Calculated properties

Crystal & Symmetry & Theory & V/N [Å^3/atom] & experiment \\
\hline
Na$_2$AgAl$_3$O$_6$ & C2/m & DFT (PBEsol) & 9.9 & - \\
B32 LiZn & - & DFT (PBE) & 14.7 & volume = 15.14 Å³/atom (diffraction) \\
tetragonal silver indium selenide & - & PET-MAD-S 1.6 (machine-learned potential) & 28.0 & volume = 27.27 Å³/atom (diffraction) \\
ordered GaP$_{0.5}$As$_{0.5}$ & P3m1 & DFT (PBEsol) & 21.3 & - \\
ordered Mg$_{0.5}$Zn$_{0.5}$S & R3m & PET-OMAD-S (machine-learned potential) & 20.8 & - \\
orthorhombic iridium monosilicide & - & PET-OMAD-S (machine-learned potential) & 14.0 & volume = 13.99 Å³/atom (diffraction) \\
rock-salt lead selenide & Fm-3m & DFT (PBEsol) & 28.3 & volume = 28.71 Å³/atom (diffraction) \\
L10 PdAu & - & DFT (PBE) & 16.7 & - \\